Computed values

rock salt sodium fluoride in Fm-3m, external pressure of 4 GPa by MACE-MPA-0 (machine-learned potential) → mean atomic volume 12.1 Å³/atom; vs expt.: NaF (Fm-3m) at ambient pressure: volume 12.44 Å³/atom (303 K, diffraction)
GeSb7 in R3m by MACE-MPA-0 (machine-learned potential) → mean atomic volume 31.3 Å³/atom
rock salt indium nitride by PET-OMat-S (machine-learned potential) → mean atomic volume 13.1 Å³/atom; vs expt.: InN (P63mc): volume 15.39 Å³/atom (diffraction)
potassium cobalt fluoride (KCoF3) in P4/mmm by DFT-PBEsol → mean atomic volume 13.0 Å³/atom; vs expt.: KCoF3 (Pm-3m): volume 13.49 Å³/atom (diffraction)
AlGa2In3N6 in P3m1 by DFT-PBE → mean atomic volume 13.7 Å³/atom
In3N2P in P3m1 by DFT-PBEsol → mean atomic volume 18.4 Å³/atom
Zn2SSe in P-4m2, biaxially strained by -0.8% in the (001) plane by Stillinger-Weber (force field) → mean atomic volume 21.3 Å³/atom
HfZrTi2Si4 in Pm, -1.5% uniaxial strain along [001] by DFT-PBE → mean atomic volume 16.2 Å³/atom
Na3LiZn2S4 in Imm2, +0.8% uniaxial strain along [100] by MACE-MPA-0 (machine-learned potential) → mean atomic volume 21.3 Å³/atom
B2Nb2SO7 in Cm, biaxially strained by -1% in the (010) plane by DFT-PBEsol → mean atomic volume 9.8 Å³/atom
WSO6 in P4mm by DFT-r2SCAN → mean atomic volume 12.1 Å³/atom
SnGePb6 in P-42m by PET-MAD-S 1.6 (machine-learned potential) → mean atomic volume 38.2 Å³/atom
pyrochlore Lu2Zr2O7 in Fd-3m by DFT-PBE → mean atomic volume 12.9 Å³/atom
NiPtGe in Pm, uniaxial strain ∥ [001]: -2% by DFT-PBEsol → mean atomic volume 13.5 Å³/atom
Ba2H3NO6 in P-62m, uniaxial strain ∥ [0001]: -1% by DFT-r2SCAN → mean atomic volume 13.1 Å³/atom; vs expt.: unstrained Ba2H3NO6 (P-62m): volume 13.09 Å³/atom (150 K, diffraction)
aluminum vanadate (AlVO4) in P63mc by SevenNet-l3i5 (machine-learned potential) → mean atomic volume 21.7 Å³/atom